Simulation summary

The (110) surface of Ru2AlSi (P4/mmm) (8.3 Å film) was studied in LDA, where its vacuum work function equals 5.15 eV.
Rhodium incorporated on the copper sublattice in chalcopyrite copper indium sulfide (I-42d) (1 of 8 replaced) was studied in r²SCAN+D3(BJ), where its total spin magnetic moment of the cell equals 2.074 Bohr magnetons and its largest atomic spin magnetic moment equals 1.219 Bohr magnetons.
A neutral niobium monovacancy (site 5 of 5) in Nb12PtSn3 (Pmmm) (32 atoms per supercell, pure elements as reference) was studied in r²SCAN+SOC, where its formation energy equals 2.27 eV.
ordered Sr2Zn0.5Cd0.5O3 (C2/m) was studied in MACE-MPA-0 (machine-learned potential), where its Hill shear modulus equals 43.13 GPa, its Hill-averaged Young's modulus equals 110.6 GPa, its max. Γ phonon freq. (computed cell) equals 600.8 cm-1, its Poisson's ratio (Voigt–Reuss–Hill average) equals 0.282, its aggregate compressional wave velocity V_P equals 5.141 km s⁻¹ and its transverse sound velocity v_t of the polycrystalline aggregate equals 2.833 km s⁻¹.
Ca2FeN2 (C2/m) was studied in HSE06 (remark: not the ground state), where its largest atomic spin magnetic moment equals 2.484 Bohr magnetons.
Aluminum incorporated on the boron sublattice (site 5 of 5) in kurgantaite (SrCaH2B5O10Cl) (1 of 10 replaced) was studied in SCAN0, where its calculated widest DOS gap near the Fermi level E_F equals 7.939 eV and its calculated HOMO-LUMO gap equals 7.939 eV.
La2AgGa2 (100) (P4/mbm) (slab thickness = 14.2 Å) was studied in PBEsol, where its electronic DOS in a window of about ±0.2 eV centered on the Fermi energy equals 0.958 states/eV per atom.
delafossite ScCuO2 (R-3m) was studied in PBEsol, where its calculated minimum direct band gap equals 2.191 eV. Experimentally, it has an optical gap of 3.88 eV (3-layer polytype, powder, UV-vis absorption spectra).
A neutral zinc monovacancy (10-fold site) in Sc2PdZn5 (P2_1/m) (32 atoms per supercell, pure elements as reference) was studied in PBEsol, where its formation energy equals 0.77 eV.
Within LDA, the neutral carbon interstitial in ordered ScTe0.5Se0.5 (P-6m2) (48 atoms per supercell, pure elements as reference) (remark: doubtful: it includes the strain energy of another functional's geometry) is found to have a formation energy of 1.98 eV.
Within r2SCAN, InGa6P3NSb3 (Cm) is found to have an average volume per atom of 22.7 A^3/atom.
In2Al3PAs4 (Cm) was studied in HSE12, where its calculated band gap equals 2.09 eV.
Within PBEsol, a neutral gold monovacancy (next to 10 Au and 2 Ca) in CaAu7 (Fm-3m) (supercell size: 32 atoms) is found to have an electronic DOS in a window of about ±0.4 eV centered on the Fermi energy of 0.338 states/eV per atom.
Within PBEsol, a neutral aluminum monovacancy (next to 4 P) in ordered Ga0.5Al0.5P0.75As0.25 (P3m1) (supercell size: 32 atoms) is found to have a largest atomic spin magnetic moment of 0.274 Bohr magnetons.
Within HSE06, Rb2CuVS4 (010) (Fddd) (slab thickness = 13.2 Å) is found to have a γ_surf of 0.24 J/m^2.
Within BEEF-vdW, ordered PtSe0.25S1.25Te0.5 (P1) (remark: doubtful: it includes the strain energy of another functional's geometry) is found to have a mixing enthalpy with respect to Cm Pt2Se3Te and Cm Pt2S3Te of 6.656 meV/atom.